r2SCAN+rVV10 run on WSnS₂Te₂ [Cm, monoclinic] finished: density of states within about 0.4 eV of the Fermi energy = 0.371 states/eV per atom
HISS+SOC run on Rb₂AuCuTe₂ [C2/m, monoclinic], (0 1 0) face, 8.1 Å slab finished: calculated energy gap = 0.85 eV
DFT (r2SCAN) run on thortveitite-type In2Ge2O7 [C2/m] finished: lattice parameter along the a axis = 6.700 Å, lattice parameter b = 8.825 Å, c-axis lattice parameter = 4.944 Å, lattice parameter β (conventional cell) = 102.5 °; vs observed: a = 6.647, b = 8.773, c = 4.918 Å (300 K, X-ray diffraction, on the paper's own axes)
OFR2 run on Ti3Mo2Pt [P4/mmm] finished: density of states within about 0.4 eV of the Fermi energy = 0.992 states/eV per atom
DFT (PBEsol) run on ordered BaZr₀.₅Ti₀.₅O₃ [Fm-3m, cubic], neutral antisite Zr on the Ti sublattice (ZrTi), 40 atoms per supercell, pure elements as reference finished: ΔE_f = -0.36 eV
DFT (PBEsol) run on TiTaIn₂ [P4/mmm, tetragonal], (1 1 0) face, 4.1 Å slab finished: surface energy σ = 1.45 J m-2
DFT (r2SCAN) run on ordered ZnSnP₀.₅As₁.₅ [C2, monoclinic] finished: lattice parameter along the a axis = 13.00 Å, lattice parameter b = 5.821 Å, c-axis lattice parameter = 5.809 Å
rev-vdW-DF2 run on HfPd2Te6 [P-3m1], Pt substituting for Pd, 1 in 8 finished: energy of substitution = -0.15 eV
DFT (r2SCAN) run on Sc₂AsS [R-3m, rhombohedral], (11-20) face, 9.3 Å slab finished: mean NN distance = 2.583 Å, slab thickness d between the centres of the outermost atoms = 7.952 Å, shortest interatomic distance = 2.491 Å
DFT (PBEsol) run on Sc₆SiSe₅ [C2/m, monoclinic] finished: lowest zone-center optical phonon frequency (negative if imaginary) = 92.34 1/cm
hybrid DFT (HSE06) run on CuTiGe [P63mc], (11-20) surface, 6.1 Å film finished: calculated energy gap = 0.00 eV
WC run on ordered AlP₀.₁₂₅As₀.₃₇₅Sb₀.₅ [R3m, rhombohedral] (remark: doubtful: it includes the strain energy of another functional's geometry) finished: formation enthalpy = -0.27 eV atom⁻¹
DFT (PBEsol) run on ordered Ag₄Al₁.₅Ga₁.₅ [Pm, monoclinic] finished: density of states within about 0.4 eV of the Fermi energy = 0.287 states/eV per atom, excess enthalpy over a mechanical mixture of R3m Ag₄Al₃ and R3m Ag₄Ga₃ = 0.240 meV atom⁻¹
optB88-vdW run on La3Rh9B2Ge [P-3m1], neutral B interstitial, 30-atom cell, from the pure elements (remark: doubtful: it includes the strain energy of another functional's geometry) finished: ΔE_f = 0.77 eV
DFT (r2SCAN) run on Bi₂Se₂Te [Immm, orthorhombic] finished: volume per atom = 34.7 Å³ per atom; vs observed: Bi2Se2Te (R-3m): volume = 29.43 Å³/atom (diffraction)
HISS run on ZrTa₂MoS₈ [Pmm2, orthorhombic], neutral missing Ta atom (VTa) (site 2 of 2), supercell size: 24 atoms (remark: doubtful: the cell, or its vacuum, may be too small for this result) finished: net spin magnetisation per cell = 3.001 μB, largest local magnetic moment (spin contribution) = 1.017 μB
hybrid DFT (HSE06) run on Y5AgCu2 [I4/mcm], neutral C interstitial, 32-atom cell, from the pure elements (remark: doubtful: it includes the strain energy of another functional's geometry) finished: ΔE_f = -0.19 eV
PET-MAD-S 1.6 (machine-learned potential) run on CdZn2Se3 [I-4m2], neutral Cd vacancy, 30-atom cell, from the pure elements finished: ΔE_f = 3.19 eV
MACE-MPA-0 (machine-learned potential) run on ordered Ba₀.₅Ca₀.₅As [P-6m2, hexagonal] finished: volume per atom = 31.8 Å³ per atom
AFQMC run on MgS [F-43m] finished: cohesive energy = 3.983 eV atom⁻¹; vs observed: MgS (Fm-3m): cohesive energy = 4.04 eV per atom (with the zero-point energy taken out)
DFT (PBEsol) run on ordered Au₂C₃Se₁.₅S₁.₅ [P1, triclinic] (remark: doubtful: the gap is so narrow that the bands may be inverted) finished: harmonic mean of the directional hole effective masses = 0.268 m0
r2SCAN+rVV10 run on TlMnSbI6 [P312] finished: calculated width of the largest electronic gap close to E_F = 2.023 eV, calculated occupied-unoccupied gap = 2.023 eV
rSCAN run on ordered Sr₀.₇₅Ca₀.₂₅O [Pm-3m, cubic] finished: harmonic mean of the directional hole effective masses = 0.906 m0
hybrid DFT (HSE06) run on Pt₇Ag₂ [P-31m, trigonal], (0001) face, 6.9 Å slab finished: work function φ = 5.82 eV
rVV10 run on Hf3TiS2Se6 [C2/m], sheet, 2 layers finished: E_vac − E_CBM = 5.47 eV
hybrid DFT (HSE06) run on Ti3Ga5 [Pmmm], neutral Ga vacancy (site 1 of 4), 32-atom cell, Ga-rich (remark: doubtful: it includes the strain energy of another functional's geometry) finished: ΔE_f = 1.18 eV
hybrid DFT (HSE06) run on Ti₅Au₂Al [I4/mmm, tetragonal], neutral missing Au atom (VAu), supercell size: 32 atoms finished: density of states within about 0.4 eV of the Fermi energy = 0.730 states/eV per atom
hybrid DFT (HSE06) run on La3Zn2 [I4/mmm], (101) surface, 11.0 Å film finished: work function φ = 3.07 eV
hybrid DFT (HSE06) run on NiNbP₂ [P6₃/mmc, hexagonal], (10-10) face, 11.6 Å slab (remark: doubtful: it includes the strain energy of another functional's geometry) finished: surface energy σ = 1.94 J m-2
vdW-DF3-opt1 run on TiCu₂ [P6/mmm, hexagonal], Nb substituting for Ti (NbTi), 1/9 substitution finished: density of states within about 0.4 eV of the Fermi energy = 0.644 states/eV per atom
DFT (r2SCAN) run on TiPd₆Bi [P4/mmm, tetragonal], neutral antisite Ti on the Bi sublattice (TiBi), 32 atoms per supercell, pure elements as reference finished: ΔE_f = -1.52 eV
DFT (r2SCAN) run on ordered Rb₀.₅Na₀.₅TaO₃ [P4/mmm, tetragonal], neutral interstitial H (Hᵢ), supercell size: 30 atoms finished: maximum host-atom displacement Δr_max = 0.303 Å